Th2MnN3 (C2/m) by DFT-r2SCAN => average volume per atom 14.5 Å³/atom
NaLi3C2O6 (C2/m) by SevenNet-l3i5 (machine-learned potential) => average volume per atom 10.9 Å³/atom
ordered PtS0.5Se1.5 (#11) by PBE+D3(BJ) => average volume per atom 19.3 Å³/atom
NiHfSi2 (#25) by PET-OMat-S (machine-learned potential) => average volume per atom 14.9 Å³/atom
orthorhombic potassium niobate, +1% uniaxial deformation along [100] by DFT (LDA) => average volume per atom 12.5 Å³/atom; vs measured: unstrained KNbO3 (Amm2): volume 12.94 Å³/atom (diffraction)
GaAl3N4 (P3m1), -1% biaxial strain in the (0001) plane by PET-MAD-S 1.6 (machine-learned potential) => average volume per atom 10.5 Å³/atom
yttrium orthoaluminate (#167), +2% equibiaxial strain in (0001) by DFT-PBE => average volume per atom 10.6 Å³/atom; vs measured: unstrained YAlO3 (P63/mmc): volume 12.34 Å³/atom (diffraction)
titanium dioxide-II (#60), +1% uniaxial deformation along [010] by Buckingham (force field) => average volume per atom 10.0 Å³/atom; vs measured: unstrained TiO2 (P42/mnm): volume 10.40 Å³/atom (diffraction)
MnNaF4 (#14), opposite spins on successive (001) layers by DFT-PBE => average volume per atom 13.7 Å³/atom; vs measured: MnNaF4 (P21/c): volume 12.81 Å³/atom (diffraction)
Sc2IrLi (#225) by DFT-r2SCAN => average volume per atom 17.3 Å³/atom
SnCa6GeO2 (#123), +1.2% equibiaxial strain in (001) by PBE+D3(BJ) => average volume per atom 21.5 Å³/atom
β-chromium phosphate, +1.5% equibiaxial strain in (001) by DFT-PBEsol (remark: not the ground state) => average volume per atom 10.4 Å³/atom; vs measured: unstrained CrPO4 (Imma): volume 11.74 Å³/atom (diffraction)
Al2HgTe4 (#82) by DFT-PBEsol => average volume per atom 31.6 Å³/atom
wurtzite magnesium telluride (#186), +1% equibiaxial strain in (0001) by revPBE => average volume per atom 36.0 Å³/atom; vs measured: unstrained MgTe (P63mc): volume 33.00 Å³/atom (diffraction)
Janus SnSSe (#156), +3.6% uniaxial deformation along [11-20] by PBE+D3(BJ) => average volume per atom 24.3 Å³/atom
Al4NP2As (#38), external pressure of 8 GPa by GFN1-xTB (tight binding) => average volume per atom 17.5 Å³/atom
Mo2P3F3 (#65) by DFT-PBE => average volume per atom 20.7 Å³/atom
Sn2Mo3Hf3 (#155), -1.2% equibiaxial strain in (11-20) by DFT-PBEsol => average volume per atom 18.1 Å³/atom
δ-CsPbI3 (Pnma) by DFT-PBEsol => average volume per atom 43.4 Å³/atom; vs measured: volume 44.51 Å³/atom (295 K, diffraction)
Al2NP (#156) by DFT-PBEsol => average volume per atom 14.9 Å³/atom
V2NiK2O7 (#3) by PBE+U => average volume per atom 17.5 Å³/atom
La2GeI2 (R-3m) by rev-vdW-DF2 => average volume per atom 37.1 Å³/atom; vs measured: volume 37.51 Å³/atom (diffraction)
Os2B3C (Pmn21), at 8 GPa by DFT-PBE => average volume per atom 8.8 Å³/atom
NbTaSe3 (#11), external pressure of 6 GPa by DFT-PBE => average volume per atom 19.2 Å³/atom
NaYNi4Si2 (P-6m2) by DFT-PBEsol => average volume per atom 16.1 Å³/atom
ordered Sn0.75Si0.25O2 (#3), +3% uniaxial deformation along [100] by DFT-PBEsol => average volume per atom 10.9 Å³/atom
NbTaY3La3O14 (#1), -1.6% equibiaxial strain in (001) by DFT-PBEsol => average volume per atom 13.4 Å³/atom
Li3SeS2 (#123), external pressure of 10 GPa by PET-OMat-S (machine-learned potential) => average volume per atom 13.6 Å³/atom
wurtzite GaAs (P63mc), +3.6% uniaxial strain along [11-20] by Tersoff (force field) => average volume per atom 22.9 Å³/atom; vs measured: unstrained GaAs (F-43m): volume 22.59 Å³/atom (diffraction)
Li2TaNbO6 (C2), -0.75% biaxial strain in the (001) plane by SevenNet-0 (machine-learned potential) => average volume per atom 12.3 Å³/atom
Ge2In2STe4 (#8) by DFT (LDA) => average volume per atom 26.8 Å³/atom
TiHfSr2O6 (#123), +2% equibiaxial strain in (001) by PET-OMAD-S (machine-learned potential) => average volume per atom 13.1 Å³/atom